Calculated properties

formula	symmetry	system	method	remark	result	measured
(010) CdCrTe2 surface	R3m, No. 160	6.7 Å thick film	PBEsol	-	density of states within about 0.2 eV of the Fermi level 0.386 states/eV per atom; spin polarisation near the Fermi level 100 %; largest spin moment on one atom 3.476 μB	-
GeSi3C3Sn	P3m1, No. 156	-	LDA	-	density of states within about 0.2 eV of the Fermi level 0.138 states/eV per atom	-
(110) L21 Ni2MnSn surface	-	6.4 Å thick film	PBE	-	density of states within about 0.2 eV of the Fermi level 0.630 states/eV per atom; spin polarisation near the Fermi level -11.82 %; largest spin moment on one atom 3.734 μB	-
IrSn2	Fm-3m	(111) surface, 14.7 Å film	r2SCAN	-	density of states within about 0.2 eV of the Fermi level 0.549 states/eV per atom	-
VCr2Se2Te4	C2/m	sheet, 1 layer	rVV10	doubtful	density of states within about 0.2 eV of the Fermi level 0.418 states/eV per atom; spin polarisation near the Fermi level 33.96 %	-
(10-10) NbTiN2 surface	P-3m1, No. 164	7.6 Å thick film	PBEsol	-	density of states within about 0.2 eV of the Fermi level 0.570 states/eV per atom	-
PtNiS2	R3m, No. 160	-	LDA	-	density of states within about 0.2 eV of the Fermi level 0.551 states/eV per atom; mean Fermi velocity 5.172 10⁵ m/s	-
(110) YAlSi surface	Cmcm, No. 63	11.1 Å thick film	WC	-	density of states within about 0.2 eV of the Fermi level 0.457 states/eV per atom	-
elemental ruthenium	-	-	PBE	-	density of states within about 0.2 eV of the Fermi level 0.841 states/eV per atom; mean Fermi velocity 6.303 10⁵ m/s	-
HfSn2	-	(0001)-oriented film, thickness ~13 Å, Sb replacing the outermost Sn atoms	vdW-DF-C09	-	density of states within about 0.2 eV of the Fermi level 0.688 states/eV per atom	-
rhombohedral divanadium trioxide	-	-	PBEsol+U	doubtful	density of states within about 0.2 eV of the Fermi level 0.094 states/eV per atom	-
ordered PtGe0.5Si0.5	P21/m, No. 11	-	rSCAN	-	density of states within about 0.2 eV of the Fermi level 0.247 states/eV per atom	-
TaSTe	R3m, No. 160	-	r2SCAN	-	density of states within about 0.2 eV of the Fermi level 0.925 states/eV per atom; mean Fermi velocity 2.245 10⁵ m/s	-
AgMg3	P63/mmc, No. 194	-	PBE	-	density of states within about 0.2 eV of the Fermi level 0.324 states/eV per atom	-
PdCrSb2	-	(10-10) film, about 7 Å thick	PBEsol	-	density of states within about 0.2 eV of the Fermi level 0.550 states/eV per atom; spin polarisation near the Fermi level 35.13 %; largest spin moment on one atom 3.009 μB	-
(110) FeCu surface	P4/mmm, No. 123	7.0 Å thick film	PBE	-	density of states within about 0.2 eV of the Fermi level 0.794 states/eV per atom; spin polarisation near the Fermi level -69.25 %; largest spin moment on one atom 3.006 μB	-
full-Heusler VMn2Al	-	-	r2SCAN	doubtful	density of states within about 0.2 eV of the Fermi level 0.636 states/eV per atom; mean Fermi velocity 2.323 10⁵ m/s; spin polarisation near the Fermi level -89.61 %; largest spin moment on one atom 1.784 μB	ordered moment = 1.5 μB (for Mn, give or take 0.3, by neutron diffraction)
TiSnS2Se2	Cm, No. 8	-	LDA	-	density of states within about 0.2 eV of the Fermi level 0.269 states/eV per atom	-
(100) Pd2Au3Ag surface	C2/m, No. 12	9.3 Å thick film	r2SCAN	-	density of states within about 0.2 eV of the Fermi level 0.335 states/eV per atom	-
Ag2PdSn	Pmmn	(100) surface, 7.0 Å film	PBE	-	density of states within about 0.2 eV of the Fermi level 0.382 states/eV per atom	-
(110) RuNiAl2 surface	P4/mmm, No. 123	4.2 Å thick film	LDA	-	density of states within about 0.2 eV of the Fermi level 0.852 states/eV per atom	-
(11-20) metallic silver surface	R-3m, No. 166	4.3 Å thick film	WC	-	density of states within about 0.2 eV of the Fermi level 0.312 states/eV per atom	-
(001) Ta2TiC3 surface	Immm, No. 71	9.4 Å thick film	r2SCAN	-	density of states within about 0.2 eV of the Fermi level 0.320 states/eV per atom	-
(110) rock-salt indium monophosphide surface	-	5.9 Å thick film	PBE	-	density of states within about 0.2 eV of the Fermi level 0.688 states/eV per atom	-